DFT results

In3 Se1 [#166]
functional: vdW-DF3-opt1
theoretical VBM–CBM gap: 0.0 eV

Ag5 La4 Sr1, thin film exposing the (110) face, ~8 Å thick
functional: BEEF-vdW
theoretical VBM–CBM gap: 0.0 eV

Mo2 Nb1(110) slab [#139], 13.4 Å thick
functional: HSE06
theoretical VBM–CBM gap: 0.0 eV

Mn2TiSe4 [Cm]
functional: HSE06
theoretical VBM–CBM gap: 0.0 eV

Ga2 In2 La3(001) slab [#12], 7.8 Å thick
functional: HISS
theoretical VBM–CBM gap: 0.0 eV

B1 W1, thin film exposing the (100) face, ~10 Å thick
functional: HSE06
theoretical VBM–CBM gap: 0.0 eV

Ag1 Au3 Rh2 Zn6 [#107]
functional: r2SCAN+SOC
theoretical VBM–CBM gap: 0.0 eV

Al3 V2 [#83]
functional: HSE06
theoretical VBM–CBM gap: 0.0 eV

Ta2WMo2S10 [Cm], sheet, 2 layers
functional: HISS
theoretical VBM–CBM gap: 0.0 eV

Al1 Cu1 Ir1 Nb1(110) slab [#216], 8.7 Å thick
functional: LDA
theoretical VBM–CBM gap: 0.0 eV

Ir8 Ti1(110) slab [#139], 17.2 Å thick
functional: r2SCAN
theoretical VBM–CBM gap: 0.0 eV

marcasite-type RuP$_2$
functional: HSE12
theoretical VBM–CBM gap: 1.3 eV
expt.: band gap = 0.8 eV (298 K, handbook value)

Ga1 In2 P1 Sb2(11$\bar{2}$0) slab [#156], 4.4 Å thick
functional: TASK
theoretical VBM–CBM gap: 2.0 eV

Al1 Co2 Ti1, thin film exposing the (100) face, ~9 Å thick, indexed on the ordered crystal's axes
functional: HSE06
theoretical VBM–CBM gap: 0.0 eV

Hf4NiGe4 [C2/m], (110) surface, 13.8 Å film
functional: HSE06
theoretical VBM–CBM gap: 0.0 eV

Pd1 Ru1 Sn2 Ta2 [#122]
functional: r2SCAN
theoretical VBM–CBM gap: 0.9 eV

In1 Sn2 Y2(100) slab [#127], 15.4 Å thick
functional: HISS
theoretical VBM–CBM gap: 0.0 eV

Hf1 Si1 Ti1(101) slab [#129], 9.9 Å thick
functional: HSE06
theoretical VBM–CBM gap: 0.0 eV

Na2UI6 [R-3]
functional: TASK
theoretical VBM–CBM gap: 0.8 eV

CaAg2Se2 [P-3m1]
functional: HSE06
theoretical VBM–CBM gap: 1.5 eV

Pt2 Ru1(001) slab [#139], 17.5 Å thick
functional: HSE06
theoretical VBM–CBM gap: 0.0 eV

Ag5 Au4 [#139]
functional: LDA
theoretical VBM–CBM gap: 0.0 eV

As5 B4 Ga1 [#44]
functional: r2SCAN-L
theoretical VBM–CBM gap: 0.7 eV

Cs2 F6 Tc1 [#164]
functional: r2SCAN
theoretical VBM–CBM gap: 0.0 eV